At the DFT-PBEsol level, Be2ZnTe3 (Cc, No. 9) shows a calculated VBM–CBM gap of 1.91 eV.

At the DFT-r2SCAN level, the (001) surface of PdAuCu3 (C2/c) (8.7 Å film) shows an electronic DOS in a window of about ±0.2 eV centered on the Fermi energy of 0.291 states/eV per atom.

At the r²SCAN+SOC level, an I dopant on a Se site (I_Se) (site 3 of 5) in Ti3Se5 (P-1, No. 2) (1 in every 20 substituted) (remark: doubtful: it includes the strain energy of another functional's geometry) shows an energy of substitution of 0.98 eV.

According to DFT-PBEsol, the (1 0 1) Ti3Sb surface (I4/mcm, No. 140) (11.6-Å-thick slab) has a γ_surf of 1.67 J m-2.

According to HSEsol, the (1 1 0) ordered Zr0.5Ti0.5O2 surface (I4_1md, No. 109) (9.4-Å-thick slab) (remark: doubtful: it includes the strain energy of another functional's geometry) has a γ_surf of 1.03 J m-2.

According to DFT-r2SCAN, ScTiO (P4/nmm, No. 129) has an electronic DOS in a window of about ±0.4 eV centered on the Fermi energy of 0.776 states/eV per atom.

At the r²SCAN+D3(BJ) level, a sheet of Cu2VS4 (P-42m, No. 111) (layer count 1) shows an E_f of -0.54 eV atom⁻¹.

According to DFT-r2SCAN, a Ge dopant on an As site (Ge_As) (8-fold site) in Ca6As3O2 (Fmmm, No. 69) (1 in every 9 substituted) has an electronic DOS in a window of about ±0.4 eV centered on the Fermi energy of 0.469 states/eV per atom.

At the DFT-r2SCAN level, a neutral Cu vacancy (V_Cu) in MgSc4Ir2Cu (R-3m, No. 166) (32-atom simulation cell) shows a mean outward displacement of first-shell atoms from the defect site of -0.057 Å and a maximum host-atom displacement of 0.116 Å.

At the DFT-PBEsol level, a (11-20) film of BaPdAs (about 9 Å thick) shows an electronic DOS in a window of about ±0.2 eV centered on the Fermi energy of 0.773 states/eV per atom.

According to DFT-r2SCAN, a Ga dopant on an In site (Ga_In) (site 1 of 2) in ordered In0.75Al0.25P (I-42m, No. 121) (1 in every 12 substituted) has a length of lattice vector a of 5.769 Å, a lattice constant c of 11.49 Å, an average nearest-neighbor distance at the 4-coordinate dopant site of 2.396 Å and a change in cell volume per atom of -1.444 %.

According to HISS, Ag2Cu2Al3 (R3m, No. 160) has an electronic DOS in a window of about ±0.4 eV centered on the Fermi energy of 0.209 states/eV per atom.

At the DFT-r2SCAN level, a neutral Se vacancy (V_Se) (site 2 of 4) in ordered Hg0.375Zn0.625S0.5Se0.5 (Pm, No. 6) (32-atom simulation cell) shows a calculated largest gap near EF of 1.376 eV and a calculated HOMO-LUMO gap of 1.376 eV.

According to HISS, a Pd dopant on a Co site (Pd_Co) (site 4 of 7) in Co7NiCu4 (P3m1, No. 156) (doped with 14.3% palladium) (remark: doubtful: the cell isn't fully relaxed) has an electronic DOS in a window of about ±0.4 eV centered on the Fermi energy of 0.275 states/eV per atom, a spin polarisation near the Fermi level of -19.75 %, a net μ_spin per cell of 12.99 μ_B and a largest atomic spin magnetic moment of 2.234 μ_B.

When CaTl2O4 (Cmcm) is measured, a = 3.325, b = 11.022, c = 10.479 Å (diffraction, on the paper's own axes). At the DFT-r2SCAN level, CaTl2O4 (Cmcm) shows a length of lattice vector a of 3.335 Å, a cell length b of 11.07 Å and a lattice constant c of 10.51 Å.

According to r²SCAN+SOC, BaCaZnN2 (I4mm, No. 107) has an atomic volume of 19.8 A^3/atom.